{"formula": "trigonal MgZn₄O₅", "sg": "P3m1", "case": "P3m1 ordering, 20% unlike pairs", "xc": "HSE06@PBE", "calculated smallest direct gap [eV]": 2.769, "experiment": "Zn0.8Mg0.2O (alloy, Fm-3m): smallest direct gap = 4.73 eV (film, abstract says band gap)"}
{"formula": "hexagonal MnP₂O₇", "sg": "P6₃/m", "case": "AFM, alternating (0001) planes", "xc": "DFT (LDA)", "calculated smallest direct gap [eV]": 1.770}
{"formula": "cubic TaN", "xc": "PET-OMat-S (machine-learned potential)", "volume [Å³ per atom]": 10.8, "experiment": "TaN (P6/mmm): volume = 11.28 Å³/atom (diffraction)"}
{"formula": "tetragonal CdCoTe₂", "sg": "P-4m2", "xc": "DFT-PBE", "volume [Å³ per atom]": 30.4}
{"formula": "monoclinic Sn₂Se₃S", "sg": "Cm", "xc": "r²SCAN+rVV10", "calculated smallest direct gap [eV]": 1.251}
{"formula": "KLuIrO4", "sg": "I4mm", "xc": "vdW-DF-cx", "volume [Å³ per atom]": 12.9}
{"formula": "orthorhombic AuCuSn₈", "sg": "C222", "case": "uniaxially strained by +2% along [100]", "xc": "DFT-PBE", "remark": "doubtful", "density of states within about 0.2 eV of the Fermi level [states/eV per atom]": 0.458}
{"formula": "wurtzite AlAs", "sg": "P6₃mc", "case": "under biaxial strain of +3% in the (0001) plane", "xc": "CHGNet 0.3.0 (machine-learned potential)", "volume [Å³ per atom]": 24.0, "experiment": "unstrained AlAs (F-43m): volume = 22.67 Å³/atom (diffraction)"}
{"formula": "monoclinic TiSnTe₄", "sg": "P2/m", "xc": "SevenNet-0 (machine-learned potential)", "remark": "doubtful: it includes the strain energy of another functional's geometry", "formation energy [eV per atom]": -0.46}
{"formula": "tetragonal Cs₂Mn₄Zn₂O₇", "sg": "P4₂/mnm", "xc": "PBE+U", "lattice constant a [Å]": 11.41, "lattice constant c [Å]": 3.603}
{"formula": "monoclinic W₂Mo₂Se₇Te", "sg": "Cm", "case": "under biaxial strain of +0.75% in the (100) plane", "xc": "r²SCAN+rVV10", "longest distance from Se to its first shell of neighbours [Å]": 2.547, "strain normal to the (100) plane [%]": -0.333}
{"formula": "tetragonal In₂AsAlN₄", "sg": "I-4", "xc": "LAK", "calculated smallest direct gap [eV]": 0.928}